First-principles data

According to DFT-PBE, VTaSe<sub>4</sub> (space group Cmmm, #65) (-1.5% axial strain in the [001] direction) has a DOS within ~0.2 eV of E<sub>F</sub> of 0.684 states/eV per atom, a spin polarisation of the electronic states near the Fermi level of 69.77 %, a maximum local spin moment of 1.532 Bohr magnetons, a strain energy of 0.904 meV per atom and a uniaxial stress σ (positive in tension) of -0.899 GPa.
At the DFT-PBE level, a 2D slab of WSSe (biaxial strain ε<sub>∥</sub> = +1%) shows an E<sub>vac</sub> − E<sub>CBM</sub> of 3.9 eV.
At the DFT-PBE level, Ga3AlAs2Bi2 (space group Pm) (+1% biaxial strain in the (001) plane) shows a DOS within ~0.2 eV of E<sub>F</sub> of 0.088 states/eV per atom, a strain energy of 1.639 meV per atom and an average of the two in-plane principal stresses (tension taken as positive) of 0.974 GPa.
At the DFT-PBEsol level, zinc-blende GaAs (space group F-43m) (-1.5% biaxial strain in the (001) plane) shows a lowest zone-centre optic mode frequency (negative when imaginary) of 267.8 cm^-1.
According to MACE-MPA-0 (machine-learned potential), Ti<sub>4</sub>CrAlN<sub>2</sub> (space group P-6m2, #187) has a ΔE<sub>f</sub> of -1.0 eV atom⁻¹.
According to DFT (r2SCAN), YSc<sub>4</sub>N<sub>5</sub> (space group C2/m, #12) has a V/N of 12 Å³/atom.
According to DFT (r2SCAN), CuBiSCl<sub>2</sub> (space group Cmcm, #63) (remark: doubtful) has a harmonic average of the effective mass of holes over crystal directions of 1.161 m₀.
At the hybrid DFT (HSE06) level, a 2D slab of Bi<sub>2</sub>InSbTe<sub>6</sub> (biaxial strain ε<sub>∥</sub> = +1%) (remark: doubtful) shows an IP of 5.5 eV.
According to DFT (r2SCAN), WHf<sub>2</sub>ZrS<sub>5</sub>Se<sub>3</sub> (space group Pm, #6) (remark: doubtful: it includes the strain energy of another functional's geometry) has a ΔE<sub>f</sub> of -1.2 eV atom⁻¹.
According to PET-OMat-S (machine-learned potential), K<sub>2</sub>CdSe<sub>2</sub>O<sub>6</sub> (space group R-3m, #166) (+1% (0001) biaxial strain, out-of-plane dimension fixed) has a strain energy of 1.338 meV per atom and an average of the two in-plane principal stresses (tension taken as positive) of 1.229 GPa.
At the HSE06@PBE level, AlB<sub>2</sub>P<sub>3</sub> (space group P3m1, #156) (-0.5% axial strain in the [0001] direction) shows a computed minimum vertical band gap of 2.373 eV.
At the PET-MAD-S 1.6 (machine-learned potential) level, LuSbN<sub>2</sub>F<sub>2</sub> (space group P-4m2, #115) shows a ΔE<sub>f</sub> of -1.7 eV atom⁻¹.
According to DFT-PBE, RbNaH<sub>2</sub>O<sub>2</sub> (space group Pm, #6) (+3% (001) biaxial strain, out-of-plane dimension fixed) (remark: without LO-TO splitting) has a highest phonon wavenumber at q = 0 (without LO–TO splitting) of 3733 cm^-1.
At the GFN1-xTB (tight binding) level, GeSi<sub>4</sub>C<sub>5</sub> (space group R3m, #160) (lattice fixed to that of SnSi<sub>4</sub>C<sub>5</sub>) shows a harmonic average of the effective mass of holes over crystal directions of 0.901 m₀.
At the DFT (r2SCAN) level, Cu3SbS4 (space group I-43m) (on the lattice of Na3SbS4) (remark: doubtful: the gap is so narrow that the bands may be inverted) shows a harmonic average of the effective mass of holes over crystal directions of 4.699 m₀.
According to PBE0@PBE, AlB3N4 (space group Pm) (+5.4% shear strain between [100] and [010]) has a computed minimum vertical band gap of 5.711 eV.
According to DFT-PBE, Hf<sub>3</sub>MoN<sub>2</sub> (space group Amm2, #38) has a DOS within ~0.2 eV of E<sub>F</sub> of 0.483 states/eV per atom.
At the PET-OMat-S (machine-learned potential) level, Re<sub>3</sub>MoO<sub>12</sub> (space group Cmmm, #65) shows a lowest zone-centre optic mode frequency (negative when imaginary) of 32.17 cm^-1.
At the DFT-PBEsol level, TaNiSi<sub>2</sub> (space group I4/mmm, #139) shows a DOS within ~0.2 eV of E<sub>F</sub> of 0.743 states/eV per atom and a mean magnitude of the group velocity on the Fermi surface of 3.022 10⁵ m/s.
At the DFT (r2SCAN) level, Ti2Nb3CrN6 (space group P3m1) (+2% uniaxial strain along [11-20]) shows a DOS within ~0.4 eV of E<sub>F</sub> of 0.392 states/eV per atom, a spin polarisation of the electronic states near the Fermi level of -4.18 % and a maximum local spin moment of 2.583 Bohr magnetons.
According to DFT (r2SCAN), Li<sub>4</sub>NbAu<sub>3</sub>O<sub>8</sub> (space group C2/m, #12) has a DOS within ~0.4 eV of E<sub>F</sub> of 0.256 states/eV per atom.
At the optB88-vdW level, rock-salt potassium chloride (space group Fm-3m, #225) (4 GPa) shows a V/N of 27 Å³/atom. As measured, KCl (Fm-3m) at ambient pressure has a volume of 31.08 Å³/atom (298 K, diffraction).
At the PBE0@PBE level, Mg<sub>3</sub>Hf<sub>2</sub>O<sub>7</sub> (space group Cmc2<sub>1</sub>, #36) (+4.5% (001) biaxial strain, out-of-plane dimension fixed) shows a computed minimum vertical band gap of 5.978 eV.
According to DFT (r2SCAN), magnesium tantalate (space group P4<sub>2</sub>/mnm, #136) has a computed band-gap energy of 3.4 eV. As measured, it has an optical gap of 4.28 eV (at an unstated temperature, from the absorption edge in transmission, on a single crystal).